Calculated properties

CsPdTe (C2/m) by HSE → theoretical band gap 0.00 eV
(110) Hf₂ZrTaSi₂ surface (Fmm2), 8.9 Å film by HSE → theoretical band gap 0.00 eV
MoSiGe (P3₂12) by LDA → theoretical band gap 0.00 eV
(110) Cs₂KIrH₆ surface (Fm3̄m), 12.4 Å film by r²SCAN → theoretical band gap 2.29 eV
Ag₂AlF₅ (I4mm) by HSE → theoretical band gap 3.24 eV
(110) Co₃CuAl₂ surface (P4mm), 3.9 Å film by HSE → theoretical band gap 0.00 eV
LiIrF6 (R-3), (10-10) surface, 4.5 Å film by HISS → theoretical band gap 2.70 eV
Hf₂TeSH₂Br₂ (Pm) by HSE06+D3 → theoretical band gap 2.25 eV
(100) HfSi₂C₃ surface (Imm2), 6.4 Å film by HSE → theoretical band gap 1.69 eV
BaSr₄La (Amm2) by r²SCAN → theoretical band gap 0.00 eV
FrAlGe (P4/nmm) by GGA-PBEsol → theoretical band gap 0.00 eV
SrCaO₄ (C2/m) by HSE → theoretical band gap 4.26 eV
Ca4Pb6As6O24BrCl (P-3) by HISS → theoretical band gap 5.21 eV
TiSn2TaS8 (P2/m) by HSE06+D3(BJ) → theoretical band gap 0.00 eV
VCo₄Al₅ (P4/mmm) by LDA → theoretical band gap 0.00 eV
Ti₂Cu₃ (I4/mmm) by r²SCAN → theoretical band gap 0.00 eV
ZrNb3C3 (R3m), (11-20) surface, 7.9 Å film by HSE → theoretical band gap 0.00 eV
Ti₃TaNb₂Ru₆ (P3̄m1) by HISS → theoretical band gap 0.00 eV
K2NiF4-type distrontium ruthenate by MS-B86bl → theoretical band gap 0.00 eV
Ti2NbSb (P4/mmm), (110) surface, 12.2 Å film by HSE → theoretical band gap 0.00 eV
(0001) Co₂AgSn₄ surface (R3̄m), 9.0 Å film by HSE → theoretical band gap 0.00 eV
BaPd2Sb2, (100) film, about 7 Å thick by HSE → theoretical band gap 0.00 eV
KLaS2 (R-3m), (11-20) surface, 12.7 Å film by optB88-vdW → theoretical band gap 2.22 eV; vs observed: KLaS2 (R-3m): band gap 3.82 eV (doped, band edge in photoluminescence excitation)
ScNbO₄ (scandium niobate) (Cmmm) by WC → theoretical band gap 2.14 eV; vs observed: ScNbO4 (monoclinic wolframite-type, P2/c): band gap 4.8 eV (powder, UV-vis diffuse reflectance)
(100) BaPdP surface (I4₁md), 6.6 Å film by WC → theoretical band gap 0.00 eV
MgZnAg₄Si₂S₈ (Amm2) by HLE17 → theoretical band gap 2.24 eV
PrSF (P4/nmm) by PBEsol+SOC → theoretical band gap 0.00 eV; vs observed: optical gap 2.6 eV (tetragonal, PbFCl type, diffuse reflectance)
Ba2V2O7 (C2/m), (110) surface, 18.5 Å film by vdW-DF3-opt2 → theoretical band gap 3.45 eV; vs observed: bulk Ba2V2O7 (P-1): band gap 3.09 eV (powder, UV-visible absorption edge)
BeCd₃Te₄ (I4̄2m) by HSEsol → theoretical band gap 1.88 eV
(001) RhAsS surface (P2₁3), 14.4 Å film by HSE → theoretical band gap 0.90 eV; vs observed: bulk RhAsS (phase not stated): band gap 1.2 eV
ZnSnP₂ (zinc tin phosphide) (Fdd2) by HSE → theoretical band gap 1.72 eV; vs observed: ZnSnP2 (I-42d): band gap 1.45 eV (298 K)
(110) Pd₈Si₂P surface (C2/m), 3.9 Å film by r²SCAN → theoretical band gap 0.00 eV